Computed values

Rb2NaInCl6 (Fm-3m) was studied in r2SCAN+rVV10, where its net magnetic moment equals 0.00 μB/atom.
Within DFT-r2SCAN, a neutral sulfur monovacancy (VS) in NaNbS<sub>6</sub> (Cc, #9) (S-rich regime) is found to have a formation energy of 0.47 eV.
Within DFT-r2SCAN, HfV<sub>2</sub>Ga<sub>4</sub> (I4/mmm, #139) is found to have a bulk modulus of 129 GPa.
Sr<sub>3</sub>ZnON<sub>2</sub> (P4/mmm, #123) was studied in r2SCAN+rVV10, where its bulk modulus equals 81 GPa.
Within r2SCAN+rVV10, delta-GaSe (P63mc) (remark: no self-trapped carrier was found) is found to have a hole self-trapping energy of 0.00 eV.
Within DFT-r2SCAN, Ni<sub>6</sub>CdSb (Fm-3m, #225) is found to have a mean energy of a set of vacancies of 1.00 eV.
Ca<sub>2</sub>TaMoO<sub>6</sub> (P2<sub>1</sub>/m, #11) was studied in r2SCAN+U, where its volume equals 12.3 Å³/atom.
Sn<sub>3</sub>Bi<sub>2</sub>Sb<sub>6</sub> (R-3m, #166) was studied in r2SCAN+rVV10, where its density equals 7.40 g/cm³, its energy above competing phases equals 22 meV/atom, its cohesive energy equals 2.92 eV/atom and its states at Fermi level equals 0.20 per eV per atom.
Within DFT-r2SCAN, Zn<sub>3</sub>P<sub>2</sub>S<sub>8</sub> (P-4n2, #118) is found to have a calculated band gap of 2.73 eV. As measured, Zn3P2S8 (P-4n2) has a band gap of 3.12 eV (optical).
Within DFT-r2SCAN, a neutral N vacancy in ScHf2N3 (P63mc) is found to have a change of the net moment by a vacancy of 0.00 μB.
Within DFT-r2SCAN, Cd<sub>4</sub>BeSe<sub>5</sub> (I-4, #82) is found to have a net magnetic moment of 0.00 μB/atom.
Ga4SnO8 (C2/m) was studied in DFT-HSE06, where its calculated band gap equals 4.00 eV.
ordered ZnSe<sub>0.2</sub>S<sub>0.8</sub> (I-4m2, #119) was studied in r2SCAN+rVV10, where its shear modulus equals 34 GPa and its Young's modulus equals 89 GPa.
Within DFT-r2SCAN, InGaTe (I4<sub>1</sub>md, #109) is found to have a net magnetic moment of 0.00 μB/atom.
Sr<sub>4</sub>Sn<sub>4</sub>O<sub>11</sub> (P1, #1) was studied in G0W0 with spin-orbit coupling, where its calculated band gap equals 2.49 eV.
Within DFT-r2SCAN, the (010) CaPt surface (Cmcm, #63) is found to have a work function of 3.15 eV.
InGa2N3 (Cmc21) was studied in DFT-r2SCAN, where its density equals 6.50 g/cm³, its energy above competing phases equals 12 meV/atom and its cohesive energy equals 4.20 eV/atom.
Within DFT-PBEsol, MgV<sub>47</sub>N<sub>24</sub> (Cm, #8) is found to have a volume of 10.2 Å³/atom.
Within DFT-PBEsol, Cu8Mg4Ge4Te15Cl (Cm) is found to have a volume of 27.6 Å³/atom.
Within DFT-r2SCAN, the (130) surface of Ta4CoC2 (Cmcm) is found to have an adsorption energy of O by r2SCAN of -2.726 eV.
Within DFT-r2SCAN, NaTaN<sub>2</sub> (P2/c, #13) (spin polarization neglected) is found to have a volume of 11.9 Å³/atom.
Within DFT-r2SCAN, RbYTe<sub>2</sub> (P6<sub>3</sub>/mmc, #194) is found to have a shear modulus of 18 GPa and a Young's modulus of 45 GPa.
Mn<sub>3</sub>Co<sub>4</sub>Si (I4/mmm, #139) was studied in DFT-r2SCAN, where its spin polarisation of the current, negative for the minority spin equals 100 %, its lowest plasma frequency of any direction equals 2.77 eV, its highest plasma frequency of any direction equals 2.94 eV, its resistivity times mean free path equals 17.9 10⁻¹⁶ Ω m², its resistivity times mean free path, along the best axis equals 16.8 10⁻¹⁶ Ω m² and its resistivity times mean free path, along the worst axis equals 20.5 10⁻¹⁶ Ω m².
SrAg2Se2 (P-3m1) was studied in DFT-r2SCAN, where its net magnetic moment equals 0.00 μB/atom.